First-principles data

compound  symmetry  case  method  result  lab value
YTeF  Cmcm  -  HSE06  calculated least direct gap 2.73 eV; calculated band gap with spin-orbit coupling 2.04 eV  -
TmPd2Si  Pnma  (211) surface  r2SCAN  work function 4.14 eV  -
Fe3Sr8N8  C2/m, monoclinic  -  r2SCAN  volume 18.8 Å³ per atom  volume = 18.96 Å³/atom (295 K, diffraction)
MnZnTeO6  P312, trigonal  -  r2SCAN+U+rVV10  calculated band gap 2.60 eV  -
Na3SI  Pnma, orthorhombic  -  r2SCAN+rVV10  formation energy -1.31 eV per atom  -
Ga2SbP  I-42d, tetragonal  -  HSE06  calculated band gap 1.58 eV  -
L21 GaZrNi2  -  -  r2SCAN+rVV10  formation energy -0.55 eV per atom  -
Zr2HfC2  C2/c, monoclinic  -  r2SCAN  volume 15.5 Å³ per atom  -